formula & space group & system & theory & remark & result & measured \\
\hline
tetragonal SrTiO3 & I4/mcm & La substituting for Sr, 1 in 8 & DFT-HSE06 & - & computed largest gap near E$_F$ 3.372 eV; computed gap between the highest occupied and lowest unoccupied levels 0.000 eV & undoped SrTiO3 (perovskite, I4/mcm): band gap = 3.26 eV (single crystal, 3 K, optical absorption) \\
Mg2PbMnO6 & R3 & - & DD-r²SCANH & - & computed largest gap near E$_F$ 2.873 eV; computed gap between the highest occupied and lowest unoccupied levels 2.873 eV; largest on-site spin moment 2.771 μ_B & - \\
Ga13Pb2Al10N25 & P1 & close pair & DFT-HSE06 & - & computed largest gap near E$_F$ 2.072 eV; computed gap between the highest occupied and lowest unoccupied levels 1.265 eV; pair interaction energy E$_{int}$ (negative values indicate attraction) -0.363 eV & - \\
magnesium aluminum selenide MgAl$_2$Se$_4$ & I-4 & - & DD-r²SCANH & - & computed largest gap near E$_F$ 4.488 eV; computed gap between the highest occupied and lowest unoccupied levels 4.488 eV & - \\
cadmium indium aluminum nitride CdIn$_5$Al$_6$N$_{12}$ & Amm2 & short dopant–dopant distance & r²SCAN+D3(BJ) & - & computed largest gap near E$_F$ 1.075 eV; computed gap between the highest occupied and lowest unoccupied levels 0.000 eV & - \\
h-YInO$_3$ & - & point defect Cd$_{Y}$ (site 2 of 2), substituted fraction x = 1/6 & DFT-HSE06 & - & computed largest gap near E$_F$ 2.805 eV; computed gap between the highest occupied and lowest unoccupied levels 0.000 eV; total spin moment per cell 1 μ_B; largest on-site spin moment 0.138 μ_B & undoped YInO3 (P63cm): band gap = 3.8 eV (powder, diffuse reflectance edge) \\
wolframite-type MgWO4 & P2/c & Re substituting for W, 1 in 4 & r²SCAN+D3(BJ) & - & computed largest gap near E$_F$ 2.535 eV; computed gap between the highest occupied and lowest unoccupied levels 0.553 eV & undoped MgWO4 (wolframite, monoclinic, P2/c): band gap = 4.06 eV \\
As3 In7 P4 & P1 & - & DFT-r2SCAN & - & computed largest gap near E$_F$ 0.579 eV; computed gap between the highest occupied and lowest unoccupied levels 0.579 eV & - \\
Cr1 Li1 O7 P2 & P2$_1$ & point defect N$_{O}$ (site 1 of 7), substituted fraction x = 1/28 & DSH & doubtful & computed largest gap near E$_F$ 4.908 eV; computed gap between the highest occupied and lowest unoccupied levels 4.908 eV; total spin moment per cell 11 μ_B; largest on-site spin moment 2.924 μ_B & - \\
BeHgZn2Te4 & I-4 & - & WC & - & computed largest gap near E$_F$ 0.996 eV; computed gap between the highest occupied and lowest unoccupied levels 0.996 eV & - \\
ordered Rb$_{0.5}$K$_{1.5}$NaAs & P3m1 & - & HISS & - & computed largest gap near E$_F$ 0.961 eV; computed gap between the highest occupied and lowest unoccupied levels 0.961 eV & - \\
LiAl5O8 & P4332 & - & DFT (LDA) & - & computed largest gap near E$_F$ 5.513 eV; computed gap between the highest occupied and lowest unoccupied levels 5.513 eV & - \\
zinc hafnium nitride ZnHfN$_2$ & I-42d & point defect C$_{N}$, substituted fraction x = 1/16 & DFT-HSE06 & - & computed largest gap near E$_F$ 1.334 eV; computed gap between the highest occupied and lowest unoccupied levels 1.259 eV; total spin moment per cell 1 μ_B; largest on-site spin moment 0.342 μ_B & - \\
cesium lithium yttrium bromide CsLi$_2$YBr$_6$ & P1 & point defect V$_{Br}^{0}$ (site 4 of 6), 30-atom supercell & DD-r²SCANH & - & computed largest gap near E$_F$ 4.503 eV; computed gap between the highest occupied and lowest unoccupied levels 2.823 eV; total spin moment per cell 1 μ_B; largest on-site spin moment 0.306 μ_B & - \\
ordered GaP$_{0.6}$As$_{0.4}$ & Cm & point defect Se$_{As}$ (site 2 of 2), substituted fraction x = 1/6 & DFT-HSE06 & - & computed largest gap near E$_F$ 2.008 eV; computed gap between the highest occupied and lowest unoccupied levels 0.000 eV & undoped GaP0.6As0.4 (alloy, F-43m): band gap = 2.1 eV (300 K) \\
wolframite-type GaTaO$_4$ & P2/c & point defect Pt$_{Ga}$, with 12.5% platinum & DFT-r2SCAN & doubtful & computed largest gap near E$_F$ 1.648 eV & undoped GaTaO4 (P2/c): band gap = 4.61 eV (powder, diffuse reflectance) \\
ordered Cd$_{0.6}$Zn$_{0.4}$S$_{0.6}$Te$_{0.4}$ & I-4m2 & - & DFT-HSE06 & - & computed largest gap near E$_F$ 1.488 eV; computed gap between the highest occupied and lowest unoccupied levels 1.488 eV & - \\
magnesium cadmium mercury sulfide MgCdHgS$_3$ & P3m1 & point defect In$_{Cd}$ (site 1 of 2), substituted fraction x = 1/8 & DFT-PBEsol & - & computed largest gap near E$_F$ 0.382 eV; computed gap between the highest occupied and lowest unoccupied levels 0.000 eV & - \\
Be2 S1 Se4 Zn3 & I-4m2 & point defect Zn$_{S}^{0}$, 50-atom supercell & DFT-HSE06 & - & computed largest gap near E$_F$ 1.589 eV; computed gap between the highest occupied and lowest unoccupied levels 1.218 eV; total spin moment per cell 2 μ_B; largest on-site spin moment 0.221 μ_B & - \\
SrCuCrS3 & P21/m & neutral Sr vacancy, 24-atom cell & DFT-HSE06 & doubtful: the moment doesn't fit the electron count, so bands are partly filled on this k-mesh & computed largest gap near E$_F$ 1.305 eV; computed gap between the highest occupied and lowest unoccupied levels 0.000 eV; total spin moment per cell 11 μ_B; largest on-site spin moment 3.111 μ_B & - \\
MgCd5S4Te2 & P3m1 & - & TPSSh & - & computed largest gap near E$_F$ 0.732 eV; computed gap between the highest occupied and lowest unoccupied levels 0.732 eV & - \\
zirconium tungsten nitride Zr$_3$WN$_6$ & Cmc2$_1$ & point defect Mo$_{W}$, substituted fraction x = 1/4 & DFT-HSE06 & - & computed largest gap near E$_F$ 2.572 eV; computed gap between the highest occupied and lowest unoccupied levels 2.572 eV & - \\
chalcopyrite AgAlS$_2$ & - & point defect Bi$_{S}$, substituted fraction x = 1/16 & DD-RSH-CAM & doubtful & computed largest gap near E$_F$ 1.384 eV & undoped AgAlS2 (chalcopyrite, I-42d): band gap = 3.13 eV \\
scandium lead zirconium oxide Sc$_2$PbZrO$_6$ & R3 & point defect V$_{Sc}^{0}$ (site 2 of 2), 70-atom supercell & DD-RSH-CAM & doubtful & computed largest gap near E$_F$ 2.253 eV & - \\